Calculations on CaF2-type platinum dialuminide with r²SCAN+SOC yield a DOS within ~0.2 eV of EF of 0.376 states/eV per atom and a mean Fermi velocity ⟨vF⟩ of 9.836 10⁵ m/s.
With PBE, we obtain for Al2C3N3Nb8 [#164] (ε_[0001] = +2.25%, uniaxial) a mean atomic volume of 13.0 Å³ per atom.
Calculations on stishovite (SiO2) [P42/mnm] (at 12 GPa) with revPBE yield a calculated bandgap energy of 5.72 eV. In the lab, SiO2 (P42/mnm) at ambient pressure shows an optical gap of 8.75 eV (single crystal, 290 K, optical absorption threshold).
Calculations on VMoSi2 (vanadium molybdenum silicide) [#47] with PET-MAD-S 1.6 (machine-learned potential) yield a mean atomic volume of 13.4 Å³ per atom.